First-principles data

We ran PBEsol on ZnAuSrSi2 (space group No. 119) and found that its N(E) within ~0.2 eV of EF is 0.225 states/eV per atom, its shear modulus (VRH average) is 51.11 GPa, its Hill-averaged Young's modulus is 128.4 GPa, its elastic stiffness c11 is 154.3 GPa, its elastic stiffness c12 is 34.10 GPa and its elastic stiffness c13 is 63.06 GPa.
When a neutral missing hydrogen atom in HSbS2 (space group No. 2) (periodic cell with 32 atoms) is calculated with r²SCAN+D3(BJ), the total spin magnetic moment of the cell is 1 μ_B and the largest atomic spin magnetic moment is 0.198 μ_B.
We ran r²SCAN+rVV10 on CoSBr (space group No. 12) and found that its formation enthalpy is -0.63 eV/atom.
When a gallium atom occupying a molybdenum lattice site in wolframite-type magnesium molybdate (space group No. 13) (1 of 4 replaced) is calculated with HSE06, the substitution energy is 7.56 eV.
We ran PBEsol on neutral magnesium on the selenium site (next to 1 Mg and 3 Zn) in Zn3Mg3S4Se2 (space group No. 8) (36-atom supercell, elemental reference states) and found that its E_f is 4.11 eV.
When Ni3Pt2Co2 (space group No. 2) is calculated with PBEsol, the N(E) within ~0.4 eV of EF is 1.214 states/eV per atom, the spin polarization around the Fermi energy is -53.16 % and the largest atomic spin magnetic moment is 1.809 μ_B.
We ran r²SCAN+SOC on Ga3RhCa (space group No. 107) and found that its N(E) within ~0.4 eV of EF is 0.447 states/eV per atom.
When BiPd2 (space group No. 189) is calculated with PBEsol, the min. optical phonon freq. at Γ (imag. as negative) is 30.29 1/cm.
Experimentally, Mn3Si (Fm-3m) has a band gap of 0 eV (a metal, no gap). We ran MS1 on D03 trimanganese silicide and found that its calculated electronic band gap is 0.00 eV.
We ran r2SCAN on W6Mo2Nb2Ta (space group No. 8) and found that its calculated density is 15.37 g cm⁻³, its average nearest-neighbor distance is 2.745 Å, its cell parameter a is 16.31 Å, its cell parameter along the b axis is 3.188 Å, its length of lattice vector c is 7.163 Å and its angle β between the conventional lattice vectors a and c is 105.4 °.
We ran SevenNet-l3i5 (machine-learned potential) on SnInPd4Ca2 (space group No. 164) and found that its elastic stiffness c44 is 23.68 GPa, its Poisson's ratio from the Hill-averaged bulk and shear moduli is 0.334, its longitudinal sound speed in the polycrystalline material is 3.726 km s⁻¹, its transverse wave speed cT in a polycrystalline solid is 1.859 km s⁻¹ and its elastic-constant Debye temperature TD is 224.5 K.
When a strontium atom occupying a calcium lattice site (14-fold site) in Ga2MgCa5 (space group No. 69) (1 of 20 replaced) is calculated with PET-OMat-S (machine-learned potential), the substitution energy is 0.22 eV.
When a neutral missing iron atom in ZrFe2O5 (space group No. 63) (periodic cell with 48 atoms) is calculated with r2SCAN, the average outward breathing displacement of the defect's nearest neighbours is 0.180 Å and the max. displacement of host atoms is 0.380 Å.
When HfGeO4 (space group I41/a) is calculated with optB88-vdW, the calculated largest energy gap near the Fermi level is 4.248 eV and the calculated highest occupied to lowest unoccupied eigenvalue gap is 4.248 eV.
We ran r2SCAN on the (100) facet of Zr2Mn2CGe2 (space group No. 139) (7.6 Å thick) and found that its average nearest-neighbor distance is 2.271 Å, its height difference between the highest and lowest nuclei in the film is 6.418 Å and its minimum interatomic distance is 1.978 Å.
When the (100) facet of Ni8Co3 (space group No. 12) (11.3 Å thick) is calculated with PBEsol, the N(E) within ~0.2 eV of EF is 1.309 states/eV per atom, the spin polarization around the Fermi energy is -71.50 % and the largest atomic spin magnetic moment is 1.878 μ_B.
When Al substituting for Si in TiSiC2 (space group P3m1) (1 in 9) is calculated with PBEsol, the substitution energy is 1.13 eV.
We ran PBEsol on the (110) surface of WCr (space group Pm-3m) (4.2 Å film) and found that its N(E) within ~0.2 eV of EF is 1.240 states/eV per atom.
We ran r2SCAN on the (110) facet of Mo5Nb4Ti (space group No. 123) (9.0 Å thick) and found that its N(E) within ~0.2 eV of EF is 0.942 states/eV per atom.
When MoAlNb2 (space group No. 225) is calculated with r2SCAN, the N(E) within ~0.4 eV of EF is 0.838 states/eV per atom.
We ran rMS-RPBEl on a two-dimensional structure of BiSb5Se6Te3 (space group No. 8) (1-layer slab) and found that its calculated direct gap Eg,dir is 1.070 eV.
We ran OFR2 on ordered MoVS2.5Se1.5 (space group No. 1) and found that its N(E) within ~0.4 eV of EF is 0.563 states/eV per atom.
We ran LDA on a copper atom occupying a gallium lattice site in Ga2S2Te (space group No. 109) (1 of 16 replaced) (remark: doubtful: the moment doesn't fit the electron count, so bands are partly filled on this k-mesh) and found that its total spin magnetic moment of the cell is 1.833 μ_B and its largest atomic spin magnetic moment is 0.308 μ_B.
We ran PET-OMat-S+D3(BJ) (machine-learned potential) on a cadmium atom occupying an aluminum lattice site (site 2 of 4) in ordered AlTe0.5Se0.5 (space group No. 156) (1 of 16 replaced) and found that its substitution energy is 0.61 eV.
We ran MVS on the (100) facet of HgSn2S3 (space group No. 139) (3.9 Å thick) and found that its VBM depth below vacuum is 5.88 eV.
We ran PBEsol on the (100) facet of CuFrF3 (space group No. 140) (9.9 Å thick) and found that its surface energy is 0.19 J m⁻².
We ran HSE06 on the (101) surface of Ba2Sr4Bi3O2 (space group I4/mmm) (14.9 Å film) and found that its N(E) within ~0.2 eV of EF is 0.503 states/eV per atom.
We ran PBEsol on CrTlC2O6 (space group No. 148) and found that its largest atomic spin magnetic moment is 2.516 μ_B.
When the (110) facet of SnCoIrSc (space group No. 216) (6.7 Å thick) is calculated with r²SCAN+rVV10, the work function φ is 4.16 eV.
We ran PBEsol on the (110) facet of Mo8Nb (space group No. 139) (20.0 Å thick) and found that its work function φ is 4.65 eV.
When the (001) facet of IrCa2Sr (space group No. 63) (9.2 Å thick) is calculated with HSE06, the N(E) within ~0.2 eV of EF is 0.385 states/eV per atom.
When the (111) facet of Co3Si (space group No. 221) (11.9 Å thick) is calculated with PBEsol, the N(E) within ~0.2 eV of EF is 1.398 states/eV per atom, the spin polarization around the Fermi energy is -16.71 % and the largest atomic spin magnetic moment is 1.190 μ_B.